* BaLi4Sb2 (R-3m): HSE03 calculated direct gap E_g,dir 1.524 eV, median of the energy distribution of optical transitions 3.721 eV
* rhombohedral ordered Mg0.8Zn0.2S (R-3m, no. 166), same cell size and shape as Mg4ZnSe5: HSE06 calculated direct gap E_g,dir 2.942 eV, median of the energy distribution of optical transitions 6.826 eV
* orthorhombic LaN2OTa (Fmmm, no. 69), -3% uniaxial deformation along [100]: r²SCAN calculated direct gap E_g,dir 1.114 eV [measured: unstrained LaN2OTa (alloy, Imma): band gap = 2.0 eV (optical measurement)]
* monoclinic As3Cs2Mg2P3Zn6 (C2, no. 5), C2 atomic arrangement with 73% mixed pairs: HSE06 calculated direct gap E_g,dir 1.175 eV